DFT results

According to r²SCAN, LaYTa2O8 [P2] has a median of the energy distribution of optical transitions of 9.118 eV.
According to PET-MAD-S 1.6 (machine-learned potential), ZnNbF6 [Fm-3m] (-1% biaxial strain in the (001) plane) has a volume of 16 Å3/atom.
At the optB86b-vdW level, tetradymite-type Bi2Te2Se [R-3m] (+4.5% uniaxial strain along [11-20]) shows a volume of 33 Å3/atom.
At the r²SCAN level, Mg4TaAg5 [P4/mmm] shows a R at 589 nm of 64.69 %, a n(589 nm) of 2.546 and a k (193 nm) of 1.435.
According to evGW0@r2SCAN, CsLiO2 [C2/c] (remark: doubtful: the step to a band edge, which was taken from another method's bands, may not hold here) has a calculated direct band gap of 5.224 eV.
According to SG4, BaTa4C6 [P4/mmm] (-1% uniaxial strain along [110]) has a volume of 15 Å3/atom.
According to HSE, CsRbNaAs [P63mc] (at 2 GPa) has a calculated direct band gap of 1.027 eV.
According to GGA-PBEsol, Rb2PuCl6 [P-3m1] has a volume of 30 Å3/atom. In experiments on Rb2PuCl6 (P63mc), the volume is 31.11 Å³/atom (diffraction).
At the PET-OMat-S (machine-learned potential) level, Mo2VSnSe8 [P3m1] (remark: doubtful: it includes the strain energy of another functional's geometry) shows an E_f of -0.4 eV atom⁻¹.
At the TASK level, AlInTe3 [R3m] shows a calculated band gap of 1.7 eV.
According to HSE, Ti2Pt2InSb [I-42d] (+1.2% biaxial strain in the (001) plane) has a strain perpendicular to the (001) plane of -1.249 %.
At the DFT-LDA level, YGa12 [Fm-3m] shows a density of states N(E) averaged over approximately EF ± 0.4 eV of 0.215 states/eV per atom.
According to r²SCAN, In3Ga2As5 [C2] has an E_f of -0.4 eV atom⁻¹.
According to optB88-vdW, Co2FeSi [P42/mmc] has a calculated band gap of 0.0 eV.
According to HSE, Ge4RuP4 [P1] (-1.5% uniaxial strain along [100]) (remark: doubtful: the k-points may have missed a band edge, or a crossing of bands) has a calculated band gap of 1.9 eV.
At the HSE level, Ba2N6IBr [Pm] shows an E_f of -0.8 eV atom⁻¹.
At the r²SCAN level, IrAgCu2 [P2/m] (remark: doubtful: it includes the strain energy of another functional's geometry) shows an E_f of 0.2 eV atom⁻¹.
At the GGA-PBEsol level, Ca2Ni3CuGaSi [P3m1] shows a frequency of the lowest Γ-point optical mode (negative values denote imaginary frequencies) of 51.75 1/cm.
According to PBEsol+DMFT, RuBi2 [Fm-3m] has a calculated band gap of 0.0 eV.
According to PET-OMAD-S (machine-learned potential), Tl2AgRhCl6 [Fm-3m] has a G_VRH of 9.29 GPa, a modulus of elasticity (Hill average) of 25.93 GPa, an elastic tensor component C11 of 66.63 GPa, an elastic tensor component C12 of 28.47 GPa, an elastic tensor component C44 of 5.48 GPa and a Poisson's ratio νH in the Hill approximation of 0.395.
At the HSE level, CaIr2In7 [I4/mmm] shows a frequency of the lowest Γ-point optical mode (negative values denote imaginary frequencies) of 46.27 1/cm.
At the HSE level, La4Ti3O12 [R-3] (at 6 GPa) shows a relative volume change of -3.401 %.
According to evGW@r2SCAN, GaAl4B3N8 [P3m1] has a calculated band gap of 2.7 eV.
At the BLYP level, Ga4BPAs4 [Imm2] (-1% biaxial strain in the (100) plane) shows a volume of 22 Å3/atom.
At the PET-MAD-S 1.6 (machine-learned potential) level, HfZrGa2 [P21/c] shows a volume of 19 Å3/atom.
At the GGA-PBEsol level, Sr5Bi2OTe [P4/mmm] (remark: without LO-TO splitting) shows a highest Γ-point phonon frequency of 306 1/cm.
At the GGA-PBEsol level, SmNaO2 [R-3m] shows a density ρ of 4.792 g/cm^3, a mean NN distance of 2.185 Å, a lattice constant a of 3.567 Å, a unit-cell edge length c of 19.37 Å and an average distance from the Na site to its 2 nearest neighbors of 2.137 Å.
According to DFT-LDA, NiRhF6 [R-3] has a density of states N(E) averaged over approximately EF ± 0.2 eV of 0.821 states/eV per atom, a spin polarization near the Fermi level of -49.62 % and a highest spin magnetic moment among all atomic sites of 1.677 μ_B.
According to HSE, Mg2Hg2ZnTe5 [R3m] (remark: doubtful: it includes the strain energy of another functional's geometry) has an E_f of -0.4 eV atom⁻¹.
According to r²SCAN, Cs2In2Bi2S [I4/mmm] has a volume of 40 Å3/atom.
At the CHGNet 0.3.0 (machine-learned potential) level, Cs4CrGeBr12 [R-3m] shows a volume of 36 Å3/atom.
According to rev-vdW-DF2, GdInCl6 [C2/c] has an E_f of -1.8 eV atom⁻¹.